Computed values

ZrSnS4 (P2/m) by LDA → formation energy -1.06 eV/atom
wurtzite AlSb (P63mc) by PBE → calculated smallest direct gap 0.942 eV; vs experiment: AlSb (F-43m): smallest direct gap = 2.22 eV (300 K, optical)
rock-salt NaBr (Fm-3m), at 1.5 GPa by LDA+SOC → calculated smallest direct gap 3.850 eV; vs experiment: NaBr (Fm-3m) at ambient pressure: band gap = 7.7 eV (single crystal)
Cu4Zn4AsP3 (P-43m), (001) plane strained biaxially by +3% by PET-OMAD-S (machine-learned potential) → volume 15.2 Å³/atom
HgSe (P3221) by r2SCAN+rVV10 → lowest optical phonon at the zone centre (negative if imaginary) 30.45 cm⁻¹
BiFeO3 (R3m), at 2.5 GPa by PBE → density of states within about 0.2 eV of the Fermi level 0.588 states/eV per atom, spin polarisation near the Fermi level -64.68 %
Hf6NbC4N3 (R3m), -1% biaxial strain in the (11-20) plane by PET-OMAD-S (machine-learned potential) → volume 11.6 Å³/atom
Pb2MgSe2Te (P-3m1) by r2SCAN → lowest optical phonon at the zone centre (negative if imaginary) 48.14 cm⁻¹
B19 TiPd (Pmma) by PET-MAD-S 1.6 (machine-learned potential) → energy relative to the CsCl type structure -96.60 meV/atom
AuNaTe4 (P2/c) by PET-MAD-S 1.6 (machine-learned potential) (remark: doubtful: it relaxed to a cell whose proportions differ from the given one's by over 8%) → shear modulus (Hill average) 8.60 GPa, Young's modulus (Hill average) 22.14 GPa, Poisson's ratio (Hill average) 0.288, longitudinal speed of sound in a polycrystal 2.191 km/s, transverse speed of sound in a polycrystal 1.196 km/s, elastic Debye temperature 123.0 K
KScHg2F8 (Cm) by PET-MAD-S 1.6 (machine-learned potential) → lowest optical phonon at the zone centre (negative if imaginary) 11.59 cm⁻¹
CdIn2S4 (Fd-3m) by HSE06 → calculated smallest direct gap 2.494 eV; vs experiment: smallest direct gap = 2.47 eV (300 K, photovoltaic effect)
Li2WFe3O8 (Cc) by PBE+U → net magnetic moment 0.29 μB/atom
fcc Ni by PBEsol → elastic Debye temperature 514.1 K; vs experiment: Debye temperature = 450 K (calorimetric, low-temperature limit)
Fe2GaP (P21), (001) plane strained biaxially by +1.5% by PBEsol → volume 11.6 Å³/atom
RhPt (P4/mmm), -0.8% biaxial strain in the (110) plane by PBEsol+SOC → density of states within about 0.2 eV of the Fermi level 1.545 states/eV per atom
Mg2Zn2S3Se (P3m1) by r2SCAN → hole mass (harmonic mean over directions) 0.466 m_e
monoclinic ZrO2 (P21/c), at 8 GPa by HSE06@PBE → calculated band gap 6.01 eV; vs experiment: ZrO2 (P21/c) at ambient pressure: band gap = 5.5 eV
GdY2N3 (P-3m1) by WC → largest spin moment on one atom 6.940 μB
WC-type NbN, (10-10) plane strained biaxially by -3.6% by PW91 → calculated band gap 0.00 eV; vs experiment: unstrained NbN (phase not stated): band gap = 0 eV (a metal, no gap)
La3Ti2ScO9 (P4/mmm) by MACE-MPA-0 (machine-learned potential) → lowest optical phonon at the zone centre (negative if imaginary) -103.8 cm⁻¹
Ba2ZrPbO6 (Fm-3m) by PET-OMat-S (machine-learned potential) → volume 15.7 Å³/atom
BaPbO2S (P4/mmm), at 4.5 GPa by PBE → volume 19.4 Å³/atom
LiSnBi (F-43m) by LDA (VWN) → density of states within about 0.2 eV of the Fermi level 0.353 states/eV per atom, mean Fermi velocity 5.952 10⁵ m/s
Sr2H3I (P-3m1), -1% [1-100] uniaxial strain by LDA → volume 18.1 Å³/atom
β-Ge3N4, relaxed from P63 by PBEsol → density 5.258 g/cm³, mean distance to the nearest neighbour 1.836 Å, lattice constant a 8.051 Å, lattice constant c 3.082 Å, shortest distance from Ge to another atom 1.834 Å; vs experiment: a = 8.038, c = 3.074 Å (powder); Ge3N4 (phase not stated): density = 5.25 g/cm³ (300 K)
PtSe2, two-dimensional (2D) nanosheet by r2SCAN → ionization energy 5.96 eV
SrAg2O2 (I41/amd) by r2SCAN → hole mass (harmonic mean over directions) 0.581 m_e
AlGa3N4 (Pm) by PBE → volume 11.5 Å³/atom
CaSnO3 (R3m), at 16 GPa by PBEsol → calculated band gap 2.65 eV; vs experiment: CaSnO3 (perovskite, Pnma) at ambient pressure: optical gap = 4.44 eV
InGaS2 (P-6m2), +1.5% [0001] uniaxial strain by PBE+D3(BJ) (remark: without LO-TO splitting) → highest zone-center phonon frequency 333 cm-1
CsAsTe2 (P4/mbm) by PET-MAD-S 1.6 (machine-learned potential) (remark: without LO-TO splitting) → highest zone-center phonon frequency 191 cm-1